Computed values

compound  symmetry  case  observed  functional  remark  formation energy per atom [eV atom⁻¹]
chromium silicon telluride  R-3, No. 148  -  -  rev-vdW-DF2  -  -0.1
Zn2CdS3  Cmc21  -  -  PET-OMat-S (machine-learned potential)  -  -0.8
C1 N2 Ta3  Imm2, No. 44  -  -  r²SCAN  doubtful: it includes the strain energy of another functional's geometry  -1.0
In3GaSe2S2  P3m1  -  -  LDA  -  -0.6
Mo1 Se3 Te1 W1  -  two-dimensional crystal  -  GGA-PBE  doubtful: it includes the strain energy of another functional's geometry  -0.5
ZrSb  P213  -  -  GGA-PBEsol  -  -0.8
Al2 Cd1 In2 O8 Zn1  Imm2, No. 44  -  -  MACE-MPA-0 (machine-learned potential)  -  -2.1
scandium(III) telluride  R-3m, No. 166  two-dimensional crystal, 1 layer  -  LDA  -  -1.2
2H-gallium antimonide  -  -  GaSb (F-43m): formation enthalpy = -41.9 kJ/mol  GGA-PBE  -  -0.2
Au6CdZrS6  R3  -  -  MACE-MPA-0+D3(BJ) (machine-learned potential)  -  -0.3
C1 Hf3 N3 Ti1  P4mm, No. 99  -  -  GGA-PBE  -  -1.6
Si2 Sn1  I41/amd, No. 141  -  -  r²SCAN  -  0.2